{"formula": "AgRh5Co6Al4", "sg": "Cm", "xc": "PET-OMat-S (machine-learned potential)", "polycrystalline shear modulus in the Voigt-Reuss-Hill approximation [GPa]": 67.76, "VRH Young's modulus [GPa]": 179.7, "frequency of the highest optical mode at Γ in the computed cell [cm-1]": 361.6, "Poisson's ratio (Voigt–Reuss–Hill average)": 0.326, "longitudinal sound speed in the polycrystalline material [km/s]": 5.521, "transverse sound velocity vt of the polycrystalline aggregate [km/s]": 2.805}
{"formula": "Ti5Ge3", "sg": "P63/mcm", "case": "Y substituting for Ti (15-fold site), 1 in 20", "xc": "r2SCAN+SOC", "density of states N(E) averaged over approximately EF ± 0.4 eV [states/eV per atom]": 0.671}
{"formula": "Ba3CaS4", "sg": "Cmmm", "xc": "HSE06", "E_f [eV/atom]": -2.25}
{"formula": "Ta2NbAsP2", "sg": "Amm2", "case": "(010) surface, 5.0 Å film", "xc": "r2SCAN+D3(BJ)-ATM", "workfunction [eV]": 4.39}
{"formula": "TiTa3W2N6", "sg": "P3m1", "xc": "PBEsol", "density of states N(E) averaged over approximately EF ± 0.4 eV [states/eV per atom]": 0.362, "electron spin polarization in an energy window around EF [%]": -3.24, "max. atomic spin moment ms [μB]": 0.107}
{"formula": "H4MnPO5F", "sg": "P-1", "xc": "PBEsol+DMFT", "max. long-lived d moment (PM state) [μB]": 4.873, "largest instantaneous d-shell magnetic moment [μB]": 4.886}
{"formula": "lithium hexafluoroplatinate(IV)", "sg": "P4_2/mnm", "xc": "HSE06", "calculated largest gap near EF [eV]": 4.772, "calculated energy gap between occupied and unoccupied states [eV]": 4.772}
{"formula": "CaMgGa2Al", "case": "slab model of the (100) surface, thickness ~11 Å, Sn replacing the outermost Al atoms", "xc": "PBEsol", "nearest-neighbor distance averaged over all atoms [angstrom]": 2.697, "thickness d from the bottommost to the topmost atom [angstrom]": 9.076, "separation between a replacement atom and the closest atom in the rest of the thin film [angstrom]": 2.724}
{"formula": "La2Pd2In", "sg": "P4/mbm", "case": "neutral antisite La on the Pd sublattice (La_Pd), 30-site supercell, all Δμ = 0 relative to the elemental phases", "xc": "HSE06", "remark": "doubtful: it includes the strain energy of another functional's geometry", "ΔEf [eV]": 3.24}
{"formula": "Be2Y2SiO7 (100)", "sg": "P-42_1m", "case": "d_slab = 3.6 Å", "xc": "r2SCAN", "specific surface energy [J m⁻²]": 1.45}
{"formula": "EuAuAs", "sg": "P6_3/mmc", "case": "Si-for-As substitution (Si_As), 1-in-8 replacement", "xc": "PBEsol", "density of states N(E) averaged over approximately EF ± 0.4 eV [states/eV per atom]": 2.552, "electron spin polarization in an energy window around EF [%]": 96.48, "total magnetic moment per cell [μB]": 55.03, "max. atomic spin moment ms [μB]": 6.796}
{"formula": "BaZnPb", "sg": "P6_3/mmc", "experiment": "a = 4.801, c = 9.722 Å (diffraction)", "xc": "r2SCAN", "a [angstrom]": 4.820, "cell parameter along the c axis [angstrom]": 9.866}
{"formula": "ZrSn4S10", "sg": "C2/m", "case": "sheet, 1 layer", "xc": "rVV10", "cleavage energy Ecl [J m⁻²]": 0.35}
{"formula": "CuTiGe", "sg": "I4/mmm", "xc": "HSE06", "density of states N(E) averaged over approximately EF ± 0.2 eV [states/eV per atom]": 0.247}
{"formula": "Hg2SSe (110)", "sg": "I-42d", "case": "d_slab = 10.6 Å", "xc": "LDA", "conduction band minimum below the vacuum level [eV]": 5.10}
{"formula": "FeCo4Ga3", "sg": "P4/mmm", "case": "neutral Ga vacancy (8-fold site), 32-atom cell", "xc": "r2SCAN", "average outward displacement of the defect's nearest neighbors [angstrom]": -0.015, "maximum host-atom displacement Δr_max [angstrom]": 0.092}
{"formula": "Zn2SSe", "sg": "Pmc2_1", "case": "Al-for-Zn substitution (Al_Zn) (site 3 of 4), 1-in-16 replacement", "xc": "HSE06", "calculated largest gap near EF [eV]": 2.510, "calculated energy gap between occupied and unoccupied states [eV]": 0.000}
{"formula": "Y3Rh2NiIn3 (10-10)", "sg": "P-62m", "case": "d_slab = 12.8 Å", "xc": "r2SCAN", "density of states N(E) averaged over approximately EF ± 0.2 eV [states/eV per atom]": 0.645}
{"formula": "Pd2B (110)", "sg": "Pnnm", "case": "d_slab = 13.8 Å", "xc": "HSE06", "calculated band gap [eV]": 0.00}
{"formula": "Rb2KTeH", "sg": "P4/mmm", "case": "Bi substituting for Te, 1 in 8", "xc": "PBEsol", "total magnetic moment per cell [μB]": 1, "max. atomic spin moment ms [μB]": 0.639}
{"formula": "YZr2Ni9", "sg": "R-3m", "xc": "SevenNet-l3i5 (machine-learned potential)", "polycrystalline shear modulus in the Voigt-Reuss-Hill approximation [GPa]": 55.57, "VRH Young's modulus [GPa]": 150.3, "C11 [GPa]": 249.2, "C12 [GPa]": 135.4, "C13 [GPa]": 124.2, "C33 [GPa]": 261.0}
{"formula": "SrMgHfPt2", "sg": "I-4m2", "xc": "r2SCAN", "V/N [A^3/atom]": 22.5}
{"formula": "ScZr4Se8", "sg": "R-3m", "case": "neutral antisite Zr on the Se sublattice (Zr_Se) (4-fold site), periodic cell with 26 atoms", "xc": "PBEsol", "density of states N(E) averaged over approximately EF ± 0.4 eV [states/eV per atom]": 0.489}
{"formula": "Cu2ZnSiS3Te (010)", "sg": "Cm", "case": "d_slab = 7.5 Å", "xc": "r2SCAN", "specific surface energy [J m⁻²]": 0.47}